We ran r2SCAN+rVV10 on the (100) surface of Hg2Sn3S8 (C2/m) and found that its ionization potential is 6.41 eV.
We ran r2SCAN on Ag5Hg4P8Cl5 (C2/m) and found that its formation energy is -0.38 eV per atom.
We ran HSE06 on cesium telluride (Cs2Te5) (C2/m) and found that its calculated least direct gap is 1.32 eV and its calculated band gap with spin-orbit coupling is 1.03 eV.
When CaCuSi3 (Cmmm) is calculated with r2SCAN, the density is 3.62 g/cm³, the energy above competing phases is 89 meV/atom, the cohesive energy is 4.28 eV/atom and the states at Fermi level is 0.26 per eV per atom.
When sodium tin phosphide (NaSn2P2) (R-3m) is calculated with vdW-DF3-opt2, the volume is 24.0 Å³ per atom.
When the (210) surface of Pt2Ge3 (Pnma) (slab: large) is calculated with r2SCAN, the adsorption energy of O by r2SCAN is 0.09 eV, the adsorption energy of CO by r2SCAN is -1.10 eV and the adsorption energy of O less that of CO by r2SCAN is 1.198 eV.
When the Na3SbTe3 (110) surface (P213) is calculated with r2SCAN+rVV10, the surface energy is 0.34 J/m².
We ran r2SCAN on strontium silver germanide (SrAgGe2) (Pnma) and found that its density is 6.13 g/cm³, its energy above competing phases is 20 meV/atom, its cohesive energy is 3.54 eV/atom and its states at Fermi level is 0.26 per eV per atom.
We ran r2SCAN on the (112) surface of YNi2Ge3 (I4/mmm) (no spin) and found that its work function is 4.07 eV.
When ilmenite-type ZnGeO3 (R-3) is calculated with HSE06, the volume is 9.9 Å³ per atom.
We ran r2SCAN+rVV10 on the (10-14) surface of indium tin telluride (InSnTe2) (R-3m) and found that its surface energy is 0.36 J/m².
We ran r2SCAN on CuAu-type LiBi and found that its calculated band gap is 0.00 eV. Experimentally, LiBi (P4/mmm) has a band gap of 0 eV (a metal, no gap).
When the kesterite AgCuZnSnSe4 (101) surface is calculated with RPBE (remark: relaxed again to a volume 9% larger than its try's), the adsorption energy of H by RPBE is 0.52 eV.
When lead iron tin oxide (Pb3Fe10SnO20) (C2/m) is calculated with r2SCAN+U, the largest atomic moment is 3.96 μB, the magnetisation is 0.00 T and the lead of parallel spins over the best other order is -254 meV per magnetic atom.
When the (201) surface of lithium titanium nitride (LiTi4N5) (C2/m) is calculated with r2SCAN, the work function is 2.87 eV.
We ran r2SCAN on barium hafnium selenide (BaHf4Se8) (R-3m) and found that its formation energy is -1.67 eV per atom.
When the (100) surface of Co7Pt3 (C2/m) is calculated with r2SCAN+rVV10, the work function is 4.74 eV.
We ran the study of doping limits (r2SCAN, against HSE06's band edges) on copper indium gallium sulfide (Cu2InGaS4) (I-42m) and found that its n-type doping limit below the conduction-band bottom is 0.02 eV and its p-type doping limit above the valence-band top is -0.24 eV.
When a neutral Nb vacancy in Nb10Ge7 (P-31m) is calculated with r2SCAN, the change of the net moment by a vacancy is 0.00 μB.
When AgZn4 (P21/m) is calculated with r2SCAN, the bulk modulus is 101 GPa.
When K3SbSeS3 (R3c) is calculated with r2SCAN, the calculated band gap is 2.49 eV.
When the (100) surface of silver indium iodide (AgIn2I3) (Pnma) is calculated with r2SCAN+rVV10, the surface energy is 0.25 J/m².
When iron aluminum tin oxide (FeAl15Sn8O32) (P1) is calculated with HSEsol, the density is 4.13 g/cm³ and the energy above competing phases is 125 meV/atom.
We ran r2SCAN+rVV10, averaged at 300 K on tristrontium aluminate (R-3m) and found that its mean hole mass is 2.07 mₑ.
When Ti3CO2 (Fddd) is calculated with r2SCAN, the shear modulus is 133 GPa and the Young's modulus is 334 GPa.
We ran r2SCAN on intermetallic Ac2HgCd (Fm-3m) and found that its volume is 33.2 Å³ per atom.
We ran HSE06 on lithium aluminum disulfide (Pna21) and found that its net magnetic moment is 0.00 μB per atom.
We ran r2SCANh on Ca7Pd8ScTe8O48 (P1) and found that its density is 5.42 g/cm³ and its energy above competing phases is 15 meV/atom.
We ran a Pourbaix diagram (r2SCAN+rVV10, with tabulated energies of ions and oxides) on silver mercury gallium selenide (AgHg2GaSe4) (I-42m) (pH: 7) and found that its driving force to decompose in water at pH 7 and 1.23 V is 2.19 eV per atom, its share of its atoms other than O and H that dissolve or leave as gas at pH 7 and 1.23 V is 88 % and its volume of the solids with oxygen that it turns into at pH 7 and 1.23 V, over its own is 0.1.
We ran HSE06 on Ag2SiS3 (P21/c) and found that its calculated least direct gap is 2.69 eV, its calculated band gap with spin-orbit coupling is 2.52 eV, its density is 4.25 g/cm³ and its energy above competing phases is -1 meV/atom. In experiments on it, the density is 4.3988 g/cm³ (monoclinic, calculated from X-ray cell).
When beta-arsenic tritelluride is calculated with the study of doping limits (r2SCAN+rVV10, against HSE06's band edges), the n-type doping limit below the conduction-band bottom is 0.28 eV and the p-type doping limit above the valence-band top is -0.14 eV.
We ran the study of doping limits (r2SCAN, against HSE06's band edges) on Hg2TeO5 (C2/c) and found that its n-type doping limit below the conduction-band bottom is -1.74 eV, its p-type doping limit above the valence-band top is 1.66 eV and its lower doping limit is -1.74 eV.